Computed values

Within HISS, InGa2AlP4 [P3m1] is found to have a calculated direct gap Eg,dir of 2.208 eV. CaLa2ThN4 [I4/mmm] was studied in r²SCAN+D4, where its calculated direct gap Eg,dir equals 0.602 eV. An isolated sheet of PoHgSe2 [C2/m] (layer count 1) was studied in r²SCAN+D3(BJ), where its calculated direct gap Eg,dir equals 1.931 eV. A (0 1 0)-oriented surface of Li3TaO4 [C2/m] (6.1-Å-thick slab) was studied in HSE06, where its calculated direct gap Eg,dir equals 6.178 eV. Experimentally, bulk Li3TaO4 (alloy, Fm-3m) has a smallest direct gap of 4.95 eV (diffuse reflectance). An isolated sheet of Al3B5N5P3 [Cm] (layer count 1) was studied in mTASK, where its calculated direct gap Eg,dir equals 2.900 eV. The (11-20) surface of PbVAsO6 [P312] (7.5 Å film) was studied in HISS+SOC, where its calculated direct gap Eg,dir equals 3.686 eV. Within HSE06, MgSnP [R-3m] (remark: doubtful) is found to have a calculated direct gap Eg,dir of 0.217 eV. Within HSE06+D3(BJ), an isolated sheet of HfZrS2Se2 [Pm] (layer count 1) is found to have a calculated direct gap Eg,dir of 1.493 eV and a hole effective mass mh* harmonically averaged over directions of 0.221 m_0. A (1 1 0)-oriented surface of β-RbCuC2 (6.3-Å-thick slab) was studied in optB88-vdW, where its calculated direct gap Eg,dir equals 2.274 eV. Within r2SCAN, Fr2Se [Fm-3m] is found to have a calculated direct gap Eg,dir of 2.196 eV. Within HISS+SOC, a (1 0 0)-oriented surface of Tl2HgGeTe4 [I-42m] (12.5-Å-thick slab) is found to have a calculated direct gap Eg,dir of 1.087 eV. Within r2SCAN, a (11-20)-oriented surface of SrHgSn [P6_3mc] (4.9-Å-thick slab) is found to have a calculated direct gap Eg,dir of 0.333 eV. A (0 1 0)-oriented surface of BeZnS2 [Pmc2_1] (6.3-Å-thick slab) was studied in HSEsol, where its calculated direct gap Eg,dir equals 4.246 eV. Within TASK, an isolated sheet of Ca2CdI6 [P-31m] (layer count 2) is found to have a calculated direct gap Eg,dir of 4.080 eV. Within LDA, a (1 1 0)-oriented surface of La2NSeF [C2/m] (15.1-Å-thick slab) is found to have a calculated direct gap Eg,dir of 2.050 eV. A (0 1 0)-oriented surface of Al5P4Sb [Cm] (4.0-Å-thick slab) was studied in HSE12s, where its calculated direct gap Eg,dir equals 2.797 eV. Within HSE06, a (11-20)-oriented surface of O3-type NaTiS2 (6.9-Å-thick slab) (remark: doubtful) is found to have a calculated direct gap Eg,dir of 0.564 eV. Within HSE06, In2SnTeO8 [Cmmm] is found to have a calculated direct gap Eg,dir of 2.558 eV. A (11-20)-oriented surface of In3Al2P3Sb2 [R3m] (4.2-Å-thick slab) was studied in HSE06, where its calculated direct gap Eg,dir equals 2.352 eV. The (010) surface of α-OsP4 [P21/c] (18.7 Å film) was studied in r²SCAN+SOC, where its calculated direct gap Eg,dir equals 0.671 eV. Experiment gives bulk OsP4 (h, triclinic, P-1) a band gap of 0.6 eV (powder, 450 to 500 K, thermal gap, twice the resistivity activation energy, resistivity vs temperature). monoclinic PbSeO4 was studied in PBEsol, where its calculated direct gap Eg,dir equals 3.422 eV. Experiment gives it a band gap of 4.3 eV (powder, diffuse reflectance). Within vdW-DF2, a (010) thin film of BeZnSe2 (thickness ≈ 8 Å, indexed as {110} in the underlying cubic cell) is found to have a calculated direct gap Eg,dir of 1.885 eV. Within HSE12s, KNaLaNbO5 [P4/nmm] is found to have a calculated direct gap Eg,dir of 5.329 eV. Within HISS+SOC, Li3Ba2NbN4 [C2/c] is found to have a calculated direct gap Eg,dir of 4.018 eV. Within PBEsol+D3(BJ), a (0 1 0)-oriented surface of Sr2ZnPBi [P2_1/m] (8.9-Å-thick slab) is found to have a calculated direct gap Eg,dir of 0.811 eV. A (1 0 0)-oriented surface of RbKBi2O4 [C2] (6.5-Å-thick slab) was studied in r2SCAN, where its calculated direct gap Eg,dir equals 2.788 eV. The (11-20) surface of K2Pb2AsSb [P3m1] (6.6 Å film) was studied in LDA, where its calculated direct gap Eg,dir equals 0.541 eV. The (100) surface of Rb2TlBr3 [Immm] (9.5 Å film) was studied in AM05, where its calculated direct gap Eg,dir equals 3.667 eV. Within HSE06, a (0 1 0)-oriented surface of TlI3 [Pnma] (9.3-Å-thick slab) is found to have a calculated direct gap Eg,dir of 2.419 eV. The (010) surface of KNaC2 [Pnma] (10.9 Å film) was studied in HSE06, where its calculated direct gap Eg,dir equals 4.570 eV. A (10-10)-oriented surface of β-Ca3N2 (7.1-Å-thick slab) was studied in LDA, where its calculated direct gap Eg,dir equals 0.231 eV. Experiment gives bulk Ca3N2 (α, anti-bixbyite, Ia-3) a band gap of 1.55 eV. UO2F2 [R-3m] was studied in HSE06+D3(BJ), where its calculated direct gap Eg,dir equals 4.995 eV and its hole effective mass mh* harmonically averaged over directions equals 4.438 m_0.